First-principles data

| Compound | Symmetry | Method | E_form [eV atom⁻¹] | measured |
|---|---|---|---|---|
| CrTiTaO6 | P42nm | r2SCAN+U | -3.02 | - |
| NaBa4Be2Zr2B6O18Cl3 | P42nm | DFT (PBEsol) | -2.76 | - |
| lead hafnium oxide (Pb₂HfO₄) | P4₂/mbc | r2SCANh | -2.33 | - |
| Tl2AlGe3SiBO12 | I-4 | r2SCAN meta-GGA | -2.13 | - |
| RbGeI₃ | R3m | r2SCAN+rVV10 | -0.72 | - |
| cesium potassium palladium carbide (CsKPdC₂) | P3m1 | r2SCAN meta-GGA | -0.03 | - |
| CuAlGeSiAs₄ | Pc | HSE06 hybrid DFT | -0.22 | - |
| Si₃N₄ | P4̄3m | r2SCAN meta-GGA | -1.03 | Si3N4 (P63): formation enthalpy -828 kJ/mol (powder, 298.15 K, fluorine combustion calorimetry) |
| magnesium hafnium vanadium oxide (Mg₉HfV₃O₁₄) | Pm | r2SCAN+U | -2.90 | - |
| Mn-Ta-Ga compound Mn₂TaGa | Fm3̄m | r2SCAN meta-GGA | -0.15 | - |
| CaGe₄Se₅ | P1 | r2SCAN+rVV10 | -0.58 | - |
| In4O5(NO3)2 | C2/c | r2SCAN+rVV10 | -1.15 | - |
| LiCu4Sn | F-43m | r2SCAN meta-GGA | -0.10 | - |
| Ni₂Al₂GeSi | Pnma | r2SCAN meta-GGA | -0.46 | - |
| calcium mercury titanium oxide (CaHg₃Ti₄O₁₂) | R3 | r2SCANh | -2.45 | - |
| silver telluride (AgTe₄) | R3̄m | rev-vdW-DF2 | 0.00 | - |